{"formula": "Cr3Si-type Nb3Si", "case": "Li_{Nb}, 1 in 24", "xc": "r2SCAN meta-GGA", "substitution energy [eV]": 0.91}
{"formula": "trirutile nickel tantalate", "xc": "WC", "highest spin magnetic moment among all atomic sites [μ_B]": 1.578, "lab value": "ordered moment 1.93 μB (tri-rutile, for Ni, 2 K, neutron powder diffraction)"}
{"formula": "2H-tungsten diselenide", "xc": "OFR2", "calculated largest gap near EF [eV]": 1.076, "calculated energy of the lowest unoccupied state relative to the highest occupied state [eV]": 1.076, "lab value": "band gap 1.2 eV (2H, bulk, indirect)"}
{"formula": "Ag3CrS4", "sg": "I-42m", "case": "neutral V_{S}, 32-atom cell, from the pure elements", "xc": "r2SCAN meta-GGA", "remark": "doubtful: the run may have ended in a false, metastable or unconverged electronic or spin state", "E_f [eV]": 2.29}
{"formula": "InNbTaC", "sg": "P-6m2", "xc": "DFT-LDA", "density of states within about 0.4 eV of the Fermi energy [states/eV per atom]": 0.429}
{"formula": "niobium tin carbide", "sg": "Cmcm", "xc": "HSE06 hybrid DFT", "volume [Å³ per atom]": 15.7}
{"formula": "stannite HgCu2SiTe4", "case": "Bi_{Cu}, 1 in 8", "xc": "DFT (PBEsol)", "remark": "doubtful", "substitution energy [eV]": 2.08}
{"formula": "Ca2AsI", "sg": "R-3m", "case": "neutral F interstitial, 28-atom cell, from the pure elements", "xc": "r2SCAN meta-GGA", "E_f [eV]": -2.97}
{"formula": "Cu6BiO8", "sg": "Fm-3m", "case": "neutral C interstitial, 30-atom cell", "xc": "DFT (PBEsol)", "density of states within about 0.4 eV of the Fermi energy [states/eV per atom]": 0.480}
{"formula": "Ag8Y(100) slab", "sg": "I4/mmm", "case": "8.8 Å film", "xc": "rev-vdW-DF2", "remark": "doubtful: it includes the strain energy of another functional's geometry", "E_surf [J m-2]": 1.09}
{"formula": "NiAs-type nickel polonide", "xc": "r²SCAN-L", "density of states within about 0.4 eV of the Fermi energy [states/eV per atom]": 0.656}
{"formula": "Nb3MoIr6Co6", "sg": "Imm2", "xc": "r2SCAN meta-GGA", "magnetic moment per atom [Bohr magnetons per atom]": 0.40}
{"formula": "IrBa4S6", "sg": "R-3c", "xc": "r2SCAN meta-GGA", "reflectance (589 nm) [%]": 21.07, "refractive index at a wavelength of 589 nm": 2.692, "imaginary refractive index (589 nm)": 0.107, "refractive index at a wavelength of 193 nm": 2.062, "imaginary refractive index (193 nm)": 1.560}
{"formula": "Sn2Zn2Cu4SeS7", "sg": "Cc", "case": "far pair", "xc": "HSE06 hybrid DFT", "calculated largest gap near EF [eV]": 1.237, "calculated energy of the lowest unoccupied state relative to the highest occupied state [eV]": 1.237, "energy change ΔE on forming the pair from isolated defects [eV]": -0.016}
{"formula": "coloradoite (mercury telluride)", "case": "Sb_{Hg}, 6.25% Sb", "xc": "r2SCAN meta-GGA", "refractive index at a wavelength of 193 nm": 1.515, "imaginary refractive index (193 nm)": 2.006}
{"formula": "Ga2HgS2Se2", "sg": "P1", "case": "neutral V_{Ga} (site 1 of 2), 35-atom cell", "xc": "DFT-LDA", "net magnetic moment of the simulation cell (spin only) [μ_B]": 1, "highest spin magnetic moment among all atomic sites [μ_B]": 0.474}